Relaxed structures from a DFT study of Ni on Nb's site in LiNbO3 (R3c)

They can include metastable forms and reference structures, such as a clean host or a free molecule. Learned potentials proposed many of the starting structures, and made any amorphous part.

A periodic cell (Li16Nb15NiO48, net moment 1 μB), relaxed in HSE06 with forces of up to 0.12 eV/Å left:
80
Lattice="-5.1376 -8.8986 0 -10.2753 0 0 -5.1376 -2.9662 -9.2559" pbc="T T T"
Li -5.129 -2.955 -9.2
Nb -18.027 -10.383 -8.513
Nb -12.825 -10.38 -8.516
Nb -15.402 -5.877 -8.507
Nb -10.252 -5.936 -8.524
O -14.481 -10.608 -7.655
O -11.906 -6.166 -7.665
O -6.771 -6.159 -7.679
O -11.879 -2.796 -7.652
O -9.374 -10.649 -7.594
O -17.362 -8.865 -7.648
O -12.228 -8.861 -7.643
O -14.406 -7.212 -7.644
O -9.279 -7.248 -7.64
O -14.836 -4.366 -7.555
O -9.656 -4.416 -7.627
O -6.666 -2.767 -7.57
Li -15.413 -8.879 -6.953
Li -12.846 -4.5 -7.022
Li -10.3 -8.986 -6.887
Li -7.625 -4.439 -6.889
Ni -5.218 -2.915 -6.39
Nb -12.847 -7.401 -6.22
Nb -7.693 -7.416 -6.219
Nb -10.297 -2.932 -6.227
O -10.916 -10.355 -5.401
O -16.062 -10.312 -5.354
O -13.475 -5.851 -5.355
O -8.303 -5.873 -5.37
O -11.399 -4.215 -5.366
O -6.174 -4.153 -5.378
O -13.85 -8.712 -5.344
O -8.689 -8.709 -5.321
O -16.336 -7.609 -5.337
O -11.222 -7.637 -5.337
O -8.719 -3.162 -5.295
O -3.731 -3.024 -5.314
Li -12.801 -10.406 -4.706
Li -5.138 -5.812 -4.733
Li -7.693 -10.307 -4.62
Li -10.204 -5.954 -4.605
Nb -7.631 -4.414 -3.952
Nb -10.281 -8.974 -3.948
Nb -15.395 -8.884 -3.893
Nb -12.811 -4.513 -3.875
O -6.667 -5.756 -3.055
O -9.306 -4.716 -3.057
O -11.92 -9.142 -3.042
O -6.767 -9.111 -3.023
O -14.753 -7.383 -3.003
O -9.667 -7.437 -3.028
O -11.848 -5.791 -3.002
O -4.195 -4.656 -3.034
O -12.218 -2.942 -3.048
O -7.085 -2.926 -2.984
O -9.285 -1.307 -3.015
O -4.123 -1.339 -3.022
Li -7.717 -7.419 -2.369
Li -12.82 -7.447 -2.28
Li -10.236 -3.009 -2.334
Li -5.133 -2.976 -2.318
Nb -10.236 -5.943 -1.582
Nb -5.153 -5.933 -1.597
Nb -7.695 -1.47 -1.588
Nb -2.558 -1.488 -1.591
O -8.316 -8.883 -0.678
O -13.479 -8.843 -0.706
O -11.275 -7.229 -0.692
O -6.137 -7.242 -0.696
O -13.798 -6.15 -0.683
O -8.611 -6.167 -0.694
O -10.866 -4.418 -0.719
O -5.766 -4.408 -0.722
O -8.707 -2.759 -0.674
O -3.562 -2.797 -0.708
O -11.204 -1.7 -0.699
O -6.071 -1.685 -0.7
Li -10.277 -8.884 -0.012
Li -12.804 -4.459 -0.004
Li -7.706 -4.43 -0.005

A periodic cell (Li16Nb15NiO48, charge -1), relaxed in HSE06 with forces of up to 0.22 eV/Å left:
80
Lattice="-5.1376 -8.8986 0 -10.2753 0 0 -5.1376 -2.9662 -9.2559" pbc="T T T"
Li -5.14 -2.957 -9.161
Nb -18.002 -10.392 -8.519
Nb -12.817 -10.391 -8.52
Nb -15.406 -5.898 -8.518
Nb -10.271 -5.931 -8.514
O -14.47 -10.609 -7.66
O -17.354 -8.866 -7.654
O -12.216 -8.85 -7.674
O -14.409 -7.229 -7.655
O -6.776 -6.165 -7.684
O -11.834 -2.791 -7.672
O -9.319 -10.683 -7.559
O -9.292 -7.254 -7.638
O -11.911 -6.131 -7.644
O -9.623 -4.421 -7.638
O -6.642 -2.727 -7.554
O -14.869 -4.39 -7.545
Li -15.408 -8.9 -6.97
Li -10.299 -9.014 -6.902
Li -12.923 -4.367 -6.898
Li -7.59 -4.423 -6.907
Ni -5.138 -2.961 -6.337
Nb -12.847 -7.417 -6.222
Nb -7.699 -7.415 -6.224
Nb -10.274 -2.958 -6.222
O -16.06 -10.337 -5.354
O -13.846 -8.741 -5.355
O -11.214 -7.664 -5.356
O -8.303 -5.875 -5.367
O -11.306 -4.258 -5.361
O -10.82 -10.389 -5.345
O -8.674 -8.715 -5.321
O -16.336 -7.617 -5.344
O -13.485 -5.926 -5.324
O -6.14 -4.173 -5.342
O -13.867 -3.229 -5.338
O -8.668 -3.153 -5.312
Li -5.132 -5.859 -4.707
Li -7.643 -1.513 -4.713
Li -2.623 -1.511 -4.707
Li -10.27 -5.93 -4.6
Nb -10.288 -8.99 -3.959
Nb -12.914 -4.384 -3.962
Nb -7.612 -4.412 -3.963
Nb -15.409 -8.896 -3.898
O -11.933 -9.146 -3.051
O -9.688 -7.42 -3.05
O -9.284 -4.697 -3.053
O -6.768 -9.097 -3.017
O -14.76 -7.393 -3.009
O -6.671 -5.763 -3.049
O -11.853 -5.697 -3.045
O -4.203 -4.673 -2.992
O -12.219 -2.896 -3.049
O -7.075 -2.929 -2.983
O -9.294 -1.317 -3.011
O -4.134 -1.312 -2.987
Li -7.75 -7.405 -2.352
Li -10.254 -3.015 -2.353
Li -12.805 -7.379 -2.35
Li -5.132 -2.969 -2.322
Nb -10.28 -5.925 -1.654
Nb -5.147 -5.933 -1.59
Nb -7.705 -1.465 -1.59
Nb -2.558 -1.488 -1.589
O -13.493 -8.856 -0.695
O -8.316 -8.88 -0.674
O -6.142 -7.254 -0.702
O -11.311 -7.218 -0.732
O -13.813 -6.154 -0.662
O -8.657 -6.185 -0.717
O -10.872 -4.402 -0.728
O -5.784 -4.415 -0.711
O -8.709 -2.763 -0.675
O -3.561 -2.8 -0.71
O -11.202 -1.683 -0.689
O -6.077 -1.68 -0.7
Li -10.275 -8.857 -0.026
Li -12.808 -4.461 -0.022
Li -7.736 -4.462 -0.026

A periodic cell (Li16Nb15NiO48, charge -2, net moment 1 μB), relaxed in HSE06 with forces of up to 0.16 eV/Å left:
80
Lattice="-5.1376 -8.8986 0 -10.2753 0 0 -5.1376 -2.9662 -9.2559" pbc="T T T"
Li -5.106 -2.931 -9.122
Nb -17.961 -10.353 -8.569
Nb -12.817 -10.389 -8.533
Nb -15.407 -5.894 -8.527
Nb -10.272 -5.929 -8.52
O -14.466 -10.599 -7.663
O -9.277 -10.556 -7.714
O -17.313 -8.83 -7.681
O -12.219 -8.842 -7.68
O -9.291 -7.256 -7.655
O -14.413 -7.228 -7.66
O -6.778 -6.145 -7.677
O -11.813 -2.783 -7.69
O -11.909 -6.123 -7.648
O -14.846 -4.389 -7.578
O -9.616 -4.424 -7.646
O -6.66 -2.724 -7.571
Li -15.406 -8.894 -6.979
Li -10.29 -9.037 -6.929
Li -7.579 -4.412 -6.89
Li -12.928 -4.333 -6.915
Ni -5.129 -2.96 -6.347
Nb -12.851 -7.41 -6.228
Nb -7.713 -7.422 -6.229
Nb -10.283 -2.963 -6.234
O -16.064 -10.335 -5.358
O -13.845 -8.746 -5.36
O -11.224 -7.647 -5.361
O -8.377 -5.932 -5.356
O -11.305 -4.26 -5.375
O -10.82 -10.364 -5.337
O -8.669 -8.745 -5.343
O -16.345 -7.618 -5.343
O -13.505 -5.928 -5.33
O -6.253 -4.321 -5.285
O -13.83 -3.23 -5.331
O -8.681 -3.159 -5.315
Li -5.158 -5.883 -4.696
Li -12.898 -1.528 -4.726
Li -7.631 -1.528 -4.729
Li -10.291 -5.931 -4.586
Nb -10.298 -9.007 -3.977
Nb -7.579 -4.454 -3.977
Nb -12.929 -4.366 -3.977
Nb -15.415 -8.9 -3.909
O -11.94 -9.15 -3.057
O -9.684 -7.427 -3.069
O -11.873 -5.703 -3.072
O -9.348 -4.718 -3.064
O -6.77 -9.097 -3.02
O -14.763 -7.397 -3.025
O -6.703 -5.804 -2.988
O -4.234 -4.664 -3.013
O -12.215 -2.898 -3.037
O -7.086 -2.941 -2.982
O -9.305 -1.323 -3.017
O -4.134 -1.319 -2.987
Li -12.786 -7.369 -2.363
Li -10.254 -3.039 -2.364
Li -7.774 -7.41 -2.343
Li -5.145 -2.969 -2.32
Nb -10.26 -5.897 -1.691
Nb -5.151 -5.936 -1.599
Nb -7.703 -1.471 -1.607
Nb -2.555 -1.49 -1.599
O -11.292 -7.224 -0.791
O -13.475 -8.861 -0.723
O -8.32 -8.877 -0.688
O -6.12 -7.256 -0.688
O -8.652 -6.179 -0.732
O -13.779 -6.122 -0.734
O -10.878 -4.391 -0.737
O -5.777 -4.414 -0.708
O -8.707 -2.767 -0.682
O -3.56 -2.797 -0.712
O -11.206 -1.673 -0.686
O -6.071 -1.692 -0.71
Li -10.284 -8.842 -0.05
Li -12.792 -4.452 -0.036
Li -7.74 -4.472 -0.039

A periodic cell (Li16Nb15NiO48, charge -3, net moment 2 μB), relaxed in HSE06 with forces of up to 0.28 eV/Å left:
80
Lattice="-5.1376 -8.8986 0 -10.2753 0 0 -5.1376 -2.9662 -9.2559" pbc="T T T"
Li -5.139 -2.961 -9.088
Nb -17.979 -10.37 -8.554
Nb -12.854 -10.38 -8.555
Nb -15.403 -5.938 -8.553
Nb -10.274 -5.93 -8.516
O -14.505 -10.588 -7.673
O -9.295 -10.563 -7.694
O -17.325 -8.843 -7.671
O -12.219 -8.842 -7.677
O -14.412 -7.27 -7.666
O -6.785 -6.165 -7.681
O -11.913 -6.118 -7.65
O -14.779 -4.464 -7.691
O -11.824 -2.792 -7.675
O -6.754 -2.764 -7.693
O -9.302 -7.26 -7.646
O -9.613 -4.425 -7.647
Li -15.413 -8.902 -6.981
Li -10.311 -9.043 -6.911
Li -7.557 -4.418 -6.913
Li -12.94 -4.348 -6.911
Ni -5.138 -2.966 -6.341
Nb -12.845 -7.408 -6.227
Nb -7.714 -7.418 -6.227
Nb -10.272 -2.969 -6.227
O -11.226 -7.594 -5.351
O -8.366 -5.921 -5.36
O -11.241 -4.286 -5.359
O -16.06 -10.34 -5.347
O -10.892 -10.233 -5.289
O -13.844 -8.741 -5.348
O -8.665 -8.738 -5.335
O -16.342 -7.618 -5.339
O -13.511 -5.926 -5.335
O -6.246 -4.318 -5.291
O -13.69 -3.248 -5.29
O -8.655 -3.135 -5.327
Li -12.785 -10.395 -4.696
Li -5.154 -5.869 -4.69
Li -12.887 -1.524 -4.691
Li -10.271 -5.932 -4.569
Nb -10.332 -9.011 -3.976
Nb -7.579 -4.438 -3.978
Nb -12.914 -4.341 -3.978
Nb -15.412 -8.896 -3.908
O -9.662 -7.382 -3.073
O -11.836 -5.734 -3.069
O -9.326 -4.685 -3.076
O -11.949 -9.111 -2.998
O -6.769 -9.09 -3.023
O -14.758 -7.395 -3.019
O -6.691 -5.79 -2.996
O -4.222 -4.665 -3.004
O -12.191 -2.898 -2.999
O -7.061 -2.915 -2.996
O -9.301 -1.319 -3.017
O -4.135 -1.329 -2.998
Li -12.784 -7.353 -2.34
Li -7.787 -7.393 -2.344
Li -10.252 -3.051 -2.346
Li -5.136 -2.968 -2.324
Nb -10.278 -5.933 -1.736
Nb -5.15 -5.934 -1.599
Nb -7.706 -1.471 -1.599
Nb -2.565 -1.487 -1.598
O -11.301 -7.227 -0.769
O -8.647 -6.174 -0.764
O -10.88 -4.4 -0.768
O -13.492 -8.872 -0.699
O -8.359 -8.869 -0.725
O -6.122 -7.25 -0.705
O -13.781 -6.127 -0.72
O -5.779 -4.412 -0.706
O -8.695 -2.801 -0.723
O -3.569 -2.8 -0.706
O -11.22 -1.678 -0.697
O -6.074 -1.689 -0.698
Li -10.297 -8.834 -0.044
Li -12.778 -4.461 -0.044
Li -7.747 -4.495 -0.045

A periodic cell (Li16Nb15NiO48, charge -4, net moment 3 μB), relaxed in HSE06 with forces of up to 0.25 eV/Å left:
80
Lattice="-5.1376 -8.8986 0 -10.2753 0 0 -5.1376 -2.9662 -9.2559" pbc="T T T"
Li -5.143 -2.951 -9.08
Nb -17.978 -10.362 -8.553
Nb -12.842 -10.421 -8.596
Nb -10.257 -5.973 -8.577
Nb -15.406 -5.934 -8.554
O -14.509 -10.578 -7.656
O -9.298 -10.557 -7.693
O -17.315 -8.845 -7.665
O -14.426 -7.265 -7.666
O -6.786 -6.159 -7.679
O -14.772 -4.462 -7.691
O -11.838 -2.791 -7.675
O -6.747 -2.783 -7.686
O -12.26 -8.859 -7.633
O -9.288 -7.273 -7.646
O -11.917 -6.113 -7.634
O -9.652 -4.433 -7.61
Li -15.395 -8.908 -6.976
Li -10.335 -9.058 -6.92
Li -7.57 -4.424 -6.918
Li -12.934 -4.344 -6.922
Nb -12.799 -7.39 -6.28
Nb -10.234 -2.985 -6.275
Ni -5.144 -2.967 -6.338
Nb -7.725 -7.419 -6.227
O -8.372 -5.921 -5.357
O -16.057 -10.341 -5.338
O -10.901 -10.23 -5.29
O -13.854 -8.685 -5.305
O -8.662 -8.746 -5.33
O -16.353 -7.61 -5.341
O -11.208 -7.591 -5.348
O -13.513 -5.915 -5.322
O -6.241 -4.332 -5.289
O -11.245 -4.242 -5.318
O -13.705 -3.233 -5.293
O -8.637 -3.133 -5.326
Li -12.792 -10.373 -4.721
Li -5.149 -5.89 -4.7
Li -12.868 -1.536 -4.702
Li -10.277 -5.915 -4.572
Nb -10.334 -9.008 -3.974
Nb -15.392 -8.937 -3.965
Nb -12.918 -4.377 -4.032
Nb -7.577 -4.43 -3.973
O -9.656 -7.383 -3.07
O -11.832 -5.746 -3.062
O -9.327 -4.679 -3.076
O -11.951 -9.103 -2.997
O -6.774 -9.09 -3.01
O -14.803 -7.412 -2.975
O -6.707 -5.787 -2.993
O -4.227 -4.652 -2.984
O -12.229 -2.919 -2.968
O -7.047 -2.917 -2.991
O -9.289 -1.337 -3.018
O -4.149 -1.323 -2.996
Li -12.799 -7.36 -2.351
Li -10.273 -3.061 -2.363
Li -7.777 -7.402 -2.338
Li -5.119 -2.97 -2.312
Nb -10.283 -5.937 -1.734
Nb -5.111 -5.944 -1.651
Nb -2.518 -1.471 -1.653
Nb -7.716 -1.473 -1.599
O -11.295 -7.236 -0.765
O -8.658 -6.16 -0.764
O -10.888 -4.401 -0.768
O -13.499 -8.875 -0.696
O -8.362 -8.858 -0.714
O -6.133 -7.2 -0.652
O -13.759 -6.129 -0.72
O -5.778 -4.406 -0.686
O -8.69 -2.811 -0.719
O -3.577 -2.745 -0.669
O -11.2 -1.677 -0.697
O -6.085 -1.679 -0.701
Li -7.728 -4.512 -0.05
Li -12.785 -4.438 -0.06
Li -10.284 -8.851 -0.044

A periodic cell (Li16Nb15NiO48, charge -5, net moment 2 μB), relaxed in HSE06:
80
Lattice="-5.1376 -8.8986 0 -10.2753 0 0 -5.1376 -2.9662 -9.2559" pbc="T T T"
Li -5.141 -2.952 -9.077
Nb -12.825 -10.445 -8.626
Nb -10.243 -5.995 -8.617
Nb -15.411 -5.933 -8.552
Nb -17.981 -10.356 -8.547
O -14.517 -10.584 -7.653
O -9.307 -10.548 -7.694
O -17.305 -8.847 -7.657
O -14.442 -7.266 -7.662
O -6.788 -6.152 -7.672
O -14.759 -4.458 -7.697
O -11.854 -2.793 -7.669
O -6.739 -2.802 -7.683
O -12.281 -8.864 -7.604
O -9.273 -7.284 -7.647
O -11.923 -6.121 -7.636
O -9.678 -4.444 -7.578
Li -15.382 -8.922 -6.971
Li -10.353 -9.058 -6.925
Li -12.924 -4.365 -6.926
Li -7.58 -4.425 -6.91
Nb -12.775 -7.393 -6.313
Nb -10.205 -2.984 -6.31
Ni -5.15 -2.966 -6.344
Nb -7.733 -7.418 -6.225
O -8.381 -5.923 -5.351
O -16.059 -10.328 -5.338
O -10.918 -10.229 -5.294
O -8.658 -8.752 -5.325
O -13.855 -8.658 -5.277
O -16.361 -7.597 -5.337
O -11.192 -7.586 -5.342
O -13.51 -5.897 -5.338
O -6.233 -4.348 -5.291
O -11.251 -4.207 -5.277
O -13.725 -3.204 -5.293
O -8.62 -3.134 -5.325
Li -12.803 -10.361 -4.728
Li -15.411 -5.899 -4.702
Li -12.848 -1.538 -4.696
Li -10.284 -5.897 -4.572
Nb -12.912 -4.389 -4.083
Nb -15.381 -8.958 -4.003
Nb -10.34 -9.009 -3.98
Nb -7.575 -4.421 -3.975
O -9.649 -7.383 -3.067
O -11.83 -5.759 -3.055
O -9.329 -4.671 -3.076
O -11.951 -9.093 -2.991
O -6.783 -9.098 -3.009
O -6.728 -5.784 -2.986
O -4.231 -4.663 -2.984
O -7.034 -2.917 -2.989
O -9.277 -1.347 -3.019
O -4.167 -1.319 -2.994
O -14.829 -7.42 -2.948
O -12.252 -2.929 -2.944
Li -12.812 -7.361 -2.351
Li -10.291 -3.063 -2.372
Li -7.769 -7.413 -2.333
Li -5.1 -2.985 -2.31
Nb -10.291 -5.938 -1.736
Nb -5.084 -5.945 -1.685
Nb -2.494 -1.471 -1.688
Nb -7.724 -1.475 -1.597
O -11.29 -7.245 -0.754
O -8.666 -6.146 -0.759
O -10.897 -4.397 -0.763
O -13.504 -8.877 -0.693
O -8.368 -8.841 -0.72
O -13.739 -6.132 -0.719
O -5.779 -4.394 -0.688
O -8.684 -2.822 -0.717
O -11.186 -1.682 -0.698
O -6.093 -1.665 -0.698
O -6.142 -7.17 -0.624
O -3.585 -2.719 -0.645
Li -12.796 -4.425 -0.072
Li -10.269 -8.859 -0.043
Li -7.705 -4.522 -0.045

A periodic cell (Li16Nb15NiO48, charge +1, net moment 2 μB), relaxed in HSE06 with forces of up to 0.13 eV/Å left:
80
Lattice="-5.1376 -8.8986 0 -10.2753 0 0 -5.1376 -2.9662 -9.2559" pbc="T T T"
Nb -10.254 -5.919 -8.551
Nb -18.035 -10.393 -8.522
Nb -12.819 -10.405 -8.528
Nb -15.411 -5.899 -8.521
O -14.471 -10.617 -7.66
O -14.393 -7.218 -7.653
O -9.252 -7.229 -7.674
O -11.892 -6.193 -7.669
O -6.757 -6.166 -7.662
O -11.887 -2.801 -7.659
O -9.405 -10.651 -7.612
O -17.38 -8.878 -7.647
O -12.184 -8.916 -7.621
O -14.81 -4.365 -7.581
O -9.661 -4.411 -7.644
O -6.658 -2.842 -7.635
Li -15.422 -8.893 -6.963
Li -10.218 -8.856 -7.03
Li -12.811 -4.53 -7.031
Li -7.669 -4.453 -6.905
Ni -5.215 -3.006 -6.477
Nb -12.849 -7.433 -6.233
Nb -7.704 -7.419 -6.23
Nb -10.3 -2.931 -6.236
O -11.032 -10.585 -5.404
O -16.069 -10.321 -5.36
O -13.866 -8.726 -5.358
O -8.753 -8.732 -5.363
O -8.322 -5.888 -5.364
O -11.392 -4.231 -5.381
O -6.153 -4.225 -5.428
O -14.011 -3.091 -5.371
O -11.202 -7.72 -5.347
O -16.357 -7.625 -5.342
O -13.438 -5.901 -5.346
O -8.717 -3.181 -5.312
Li -10.227 -5.893 -4.651
Li -5.122 -5.838 -4.722
Li -7.727 -10.323 -4.635
Li -7.803 -1.503 -4.621
Nb -7.651 -4.418 -3.954
Nb -15.412 -8.876 -3.902
Nb -10.225 -8.836 -3.884
Nb -12.794 -4.516 -3.884
O -11.884 -9.125 -3.062
O -6.669 -5.743 -3.064
O -4.186 -4.662 -3.058
O -12.218 -2.94 -3.065
O -4.135 -1.329 -3.072
O -6.779 -9.11 -3.033
O -14.766 -7.376 -3.024
O -9.595 -7.385 -2.978
O -11.813 -5.788 -3.007
O -9.294 -4.69 -3.034
O -7.072 -2.903 -3.034
O -9.274 -1.298 -3.035
Li -10.241 -2.97 -2.351
Li -5.127 -2.969 -2.351
Li -12.833 -7.436 -2.286
Li -7.653 -7.4 -2.313
Nb -5.145 -5.921 -1.611
Nb -7.693 -1.471 -1.604
Nb -2.556 -1.491 -1.608
Nb -10.237 -5.907 -1.543
O -8.321 -8.875 -0.706
O -13.466 -8.835 -0.734
O -11.266 -7.21 -0.687
O -6.151 -7.234 -0.726
O -13.801 -6.152 -0.69
O -8.617 -6.139 -0.654
O -10.889 -4.39 -0.698
O -5.766 -4.401 -0.739
O -8.702 -2.753 -0.686
O -3.568 -2.792 -0.731
O -11.209 -1.704 -0.715
O -6.07 -1.683 -0.711
Li -15.408 -8.884 -0.02
Li -10.272 -8.881 -0.015
Li -12.84 -4.457 -0.007
Li -7.686 -4.419 -0.009

A periodic cell (Li16Nb15NiO48, charge -2, net moment 3 μB), relaxed in HSE06 with forces of up to 0.14 eV/Å left:
80
Lattice="-5.1376 -8.8986 0 -10.2753 0 0 -5.1376 -2.9662 -9.2559" pbc="T T T"
Li -5.126 -2.95 -9.107
Nb -17.985 -10.372 -8.547
Nb -12.831 -10.398 -8.536
Nb -15.405 -5.911 -8.535
Nb -10.271 -5.928 -8.523
O -14.486 -10.597 -7.671
O -9.296 -10.587 -7.657
O -17.328 -8.847 -7.671
O -12.218 -8.849 -7.676
O -14.413 -7.25 -7.666
O -9.294 -7.257 -7.655
O -6.783 -6.159 -7.68
O -11.912 -6.128 -7.656
O -11.823 -2.79 -7.684
O -14.812 -4.427 -7.643
O -9.617 -4.425 -7.649
O -6.707 -2.758 -7.641
Li -15.41 -8.9 -6.978
Li -10.295 -9.017 -6.923
Li -12.923 -4.359 -6.921
Li -7.576 -4.42 -6.911
Nb -12.848 -7.412 -6.232
Nb -7.711 -7.417 -6.232
Nb -10.275 -2.965 -6.233
Ni -5.125 -2.944 -6.241
O -16.06 -10.338 -5.355
O -13.848 -8.74 -5.355
O -11.224 -7.626 -5.356
O -8.353 -5.913 -5.361
O -11.277 -4.271 -5.37
O -10.879 -10.31 -5.321
O -8.676 -8.735 -5.344
O -16.344 -7.618 -5.343
O -13.503 -5.922 -5.341
O -6.212 -4.281 -5.3
O -13.767 -3.228 -5.322
O -8.666 -3.15 -5.323
Li -12.791 -10.402 -4.702
Li -5.149 -5.877 -4.705
Li -12.885 -1.519 -4.716
Li -10.271 -5.926 -4.589
Nb -10.309 -8.983 -3.963
Nb -12.904 -4.38 -3.962
Nb -7.594 -4.44 -3.973
Nb -15.412 -8.895 -3.912
O -9.668 -7.409 -3.073
O -11.854 -5.726 -3.078
O -9.326 -4.699 -3.073
O -11.938 -9.124 -3.025
O -6.771 -9.099 -3.028
O -14.764 -7.393 -3.023
O -6.696 -5.787 -3.007
O -4.218 -4.665 -3.011
O -12.203 -2.908 -3.024
O -7.076 -2.928 -2.995
O -9.297 -1.318 -3.022
O -4.139 -1.325 -3.01
Li -7.766 -7.405 -2.351
Li -10.249 -3.034 -2.364
Li -12.793 -7.369 -2.342
Li -5.141 -2.968 -2.318
Nb -10.267 -5.914 -1.682
Nb -5.151 -5.939 -1.598
Nb -7.711 -1.469 -1.598
Nb -2.56 -1.486 -1.601
O -11.297 -7.224 -0.774
O -10.89 -4.402 -0.758
O -13.492 -8.866 -0.704
O -8.342 -8.868 -0.718
O -6.124 -7.255 -0.7
O -8.649 -6.167 -0.75
O -13.787 -6.135 -0.715
O -5.778 -4.414 -0.714
O -8.706 -2.788 -0.712
O -3.569 -2.796 -0.717
O -11.217 -1.681 -0.697
O -6.077 -1.69 -0.707
Li -10.293 -8.845 -0.047
Li -12.799 -4.454 -0.033
Li -7.735 -4.477 -0.037

A periodic cell (Li16Nb15NiO48, charge +2, net moment 3 μB), relaxed in HSE06 with forces of up to 0.15 eV/Å left:
80
Lattice="-5.1376 -8.8986 0 -10.2753 0 0 -5.1376 -2.9662 -9.2559" pbc="T T T"
Li -7.729 -7.436 -9.253
Li -10.289 -2.983 -9.253
Nb -10.257 -5.933 -8.569
Nb -18.052 -10.388 -8.537
Nb -12.851 -10.384 -8.542
Nb -15.392 -5.946 -8.544
O -9.44 -10.593 -7.756
O -6.743 -2.962 -7.798
O -14.373 -7.259 -7.651
O -9.233 -7.214 -7.666
O -11.888 -6.242 -7.674
O -14.687 -4.432 -7.746
O -14.482 -10.618 -7.649
O -12.161 -8.972 -7.56
O -17.391 -8.863 -7.64
O -6.726 -6.122 -7.606
O -9.72 -4.405 -7.65
O -11.914 -2.788 -7.628
Li -10.209 -8.824 -7.101
Li -12.777 -4.555 -7.109
Li -15.413 -8.9 -6.959
Li -7.831 -4.467 -7.009
Ni -5.303 -3.083 -6.753
Nb -12.842 -7.429 -6.221
Nb -7.674 -7.42 -6.242
Nb -10.331 -2.923 -6.235
O -13.43 -5.856 -5.356
O -8.317 -5.86 -5.366
O -6.125 -4.337 -5.449
O -11.431 -4.216 -5.35
O -16.063 -10.31 -5.34
O -13.844 -8.727 -5.338
O -8.732 -8.694 -5.322
O -11.193 -7.714 -5.32
O -16.344 -7.626 -5.329
O -8.718 -3.211 -5.343
O -4.258 -2.596 -5.307
O -5.278 -1.838 -5.204
Li -10.247 -5.897 -4.747
Li -15.364 -5.917 -4.642
Li -7.601 -10.215 -4.481
Li -7.918 -1.523 -4.514
Nb -15.394 -8.864 -3.898
Nb -7.78 -4.478 -3.898
Nb -10.175 -8.759 -3.82
Nb -12.752 -4.588 -3.823
O -11.849 -9.156 -3.101
O -4.213 -4.652 -3.12
O -12.26 -2.944 -3.092
O -7.057 -2.925 -3.128
O -6.742 -9.11 -3.012
O -14.753 -7.356 -3.031
O -11.817 -5.858 -2.952
O -6.716 -5.745 -3.043
O -9.386 -4.655 -3.003
O -9.257 -1.304 -3.045
O -4.089 -1.252 -2.994
O -9.548 -7.308 -2.939
Li -5.122 -2.962 -2.368
Li -12.85 -7.49 -2.268
Li -7.61 -7.417 -2.288
Li -10.294 -2.919 -2.34
Nb -5.138 -5.917 -1.616
Nb -7.683 -1.511 -1.621
Nb -2.571 -1.49 -1.576
Nb -10.249 -5.931 -1.486
O -13.429 -8.858 -0.773
O -11.185 -1.744 -0.762
O -8.338 -8.863 -0.708
O -11.245 -7.249 -0.665
O -6.155 -7.218 -0.749
O -13.777 -6.14 -0.733
O -10.936 -4.419 -0.677
O -5.76 -4.401 -0.74
O -8.674 -2.816 -0.746
O -3.556 -2.81 -0.706
O -6.056 -1.711 -0.733
O -8.608 -6.114 -0.62
Li -15.4 -8.921 -0.177
Li -7.665 -4.41 -0.008

A periodic cell (Li16Nb15NiO48, charge +3), relaxed in DD-RSH-CAM with forces of up to 0.14 eV/Å left:
80
Lattice="-5.1376 -8.8986 0 -10.2753 0 0 -5.1376 -2.9662 -9.2559" pbc="T T T"
Li -10.248 -2.982 -9.237
Nb -15.482 -6.108 -8.662
Nb -18.004 -10.379 -8.552
Nb -10.273 -5.903 -8.589
Nb -12.824 -10.371 -8.547
O -14.449 -10.644 -7.654
O -9.421 -10.586 -7.728
O -17.425 -8.85 -7.659
O -14.405 -7.229 -7.671
O -9.203 -7.163 -7.692
O -11.858 -6.246 -7.665
O -14.522 -4.497 -7.666
O -9.723 -4.391 -7.669
O -6.623 -2.823 -7.74
O -12.196 -8.918 -7.614
O -6.679 -6.066 -7.577
O -11.894 -2.75 -7.635
Li -10.222 -8.765 -7.17
Li -7.791 -4.407 -7.069
Li -12.638 -4.575 -7.006
Li -15.427 -8.907 -6.904
Ni -5.1 -2.978 -6.769
Nb -12.858 -7.443 -6.226
Nb -7.719 -7.404 -6.234
Nb -10.294 -2.906 -6.249
O -16.042 -10.321 -5.36
O -13.882 -8.709 -5.355
O -8.803 -8.668 -5.352
O -16.391 -7.651 -5.352
O -13.411 -5.887 -5.371
O -8.28 -5.833 -5.357
O -11.389 -4.211 -5.391
O -11.223 -7.747 -5.331
O -5.864 -3.923 -5.335
O -8.689 -3.219 -5.342
O -3.88 -2.998 -5.272
Li -10.313 -5.875 -4.945
Li -7.747 -10.305 -4.567
Li -15.342 -5.929 -4.579
O -5.136 -2.942 -4.612
Li -7.975 -1.505 -4.477
Nb -15.446 -8.863 -3.916
Nb -12.767 -4.517 -3.875
Nb -7.844 -4.436 -3.863
Nb -10.207 -8.722 -3.813
O -11.85 -9.149 -3.087
O -6.693 -5.665 -3.089
O -4.143 -4.748 -3.054
O -12.254 -2.938 -3.057
O -7.183 -2.889 -3.064
O -6.776 -9.13 -3.026
O -14.835 -7.362 -3.042
O -11.805 -5.786 -3
O -9.283 -1.25 -3.037
O -4.106 -1.208 -3.048
O -9.565 -7.296 -2.921
O -9.387 -4.635 -2.947
Li -5.138 -2.95 -2.449
Li -10.317 -2.844 -2.38
Li -12.931 -7.445 -2.308
Li -7.587 -7.405 -2.3
Nb -5.148 -5.882 -1.63
Nb -7.715 -1.486 -1.601
Nb -2.575 -1.476 -1.593
Nb -10.271 -5.969 -1.533
O -6.222 -7.177 -0.788
O -13.474 -8.853 -0.739
O -8.31 -8.872 -0.694
O -11.289 -7.235 -0.681
O -13.827 -6.175 -0.719
O -10.99 -4.427 -0.67
O -5.754 -4.384 -0.744
O -8.739 -2.768 -0.723
O -3.594 -2.771 -0.747
O -11.207 -1.716 -0.718
O -6.104 -1.701 -0.714
O -8.686 -6.123 -0.623
Li -15.485 -8.817 -0.338
Li -2.722 -4.499 -0.052
Li -7.652 -4.391 0
